Within PBEsol, Mg2Zn5STe6 in No. 8 (at the lattice parameters of Mg2Cd5STe6) is found to have a calculated band gap of 0.76 eV.
MgHg2Zn2Te5 in C2221 was studied in PBEsol (remark: doubtful: it relaxed to a cell whose proportions differ from the given one's by over 8%), where its calculated band gap equals 0.38 eV.
Sc4FeIr in No. 123 was studied in BEEF-vdW, where its calculated band gap equals 0.00 eV.
Within HSE06, Nb3Rh in Pm-3n is found to have a calculated band gap of 0.00 eV. Experimentally, it has a band gap of 0 eV (a metal, no gap).
Within rSCAN, Cu2MnSiS3Se in No. 8 (pressurized to 7.5 GPa) is found to have a calculated band gap of 1.03 eV.
γ′-Ni3Al in Pm-3m (+1.6% uniaxial strain along [111], other dimensions held) was studied in HSE06, where its calculated band gap equals 0.00 eV. In experiments on unstrained Ni3Al (Cu3Au type, Pm-3m), the band gap is 0 eV (a metal, no gap).
SnSb2Te4 in R-3m (+0.75% uniaxial strain along [1-100]) was studied in GW (G0W0 from r2SCAN) (remark: doubtful), where its calculated band gap equals 0.41 eV.
Ag3BiSe4 in No. 121 (+1.2% (001) biaxial strain) was studied in PBEsol, where its calculated band gap equals 0.00 eV.
Ca5Cd in No. 12 was studied in r2SCAN, where its calculated band gap equals 0.00 eV.
Within r2SCAN, Fe2V2O7 in No. 15 is found to have a calculated band gap of 0.00 eV.
Pb3Ge5 in No. 160 was studied in HSE06, where its calculated band gap equals 0.00 eV.
Within B1WC, In4Ga2Se5S in No. 156 is found to have a calculated band gap of 1.25 eV.
Within HSE06, Ti6AlGa2N3 in No. 12 (ordering with C2/m symmetry, 33% of pairs unlike) is found to have a calculated band gap of 0.00 eV.
Within DD-r2SCANH, LiS in I4/mmm is found to have a calculated band gap of 3.39 eV.
GaNbF8 in No. 65 was studied in HSE06+D3 (remark: doubtful: two programs disagree under rev-vdW-DF2), where its calculated band gap equals 5.57 eV.
Within LAK, CsRb2MnO4 in No. 121 (pressurized to 0.5 GPa) is found to have a calculated band gap of 2.14 eV.
Within SG4, Sc4AuAg2Cd in No. 166 (uniaxial strain ε = +1% along [0001]) is found to have a calculated band gap of 0.00 eV.
TaWN2 in No. 44 was studied in r2SCAN, where its calculated band gap equals 0.00 eV.
Within PBEsol, Ni2PtAl3 in No. 65 (at the lattice parameters of Ru2PtAl3) is found to have a calculated band gap of 0.00 eV.
SrPdF5 in No. 71 (at the lattice parameters of CaPdF5) was studied in LDA, where its calculated band gap equals 0.00 eV.
B3P2As in No. 25 was studied in evGW@r2SCAN, where its calculated band gap equals 1.99 eV.
Ba2RuPdZn in Imm2 was studied in PBEsol, where its calculated band gap equals 0.00 eV.
Ga7AlTe2Se6 in No. 156 (uniaxial strain ε = -1% along [1-100]) was studied in HSE06+D3(BJ), where its calculated band gap equals 1.48 eV.
CrRuP in No. 62 was studied in HSE06, where its calculated band gap equals 0.29 eV.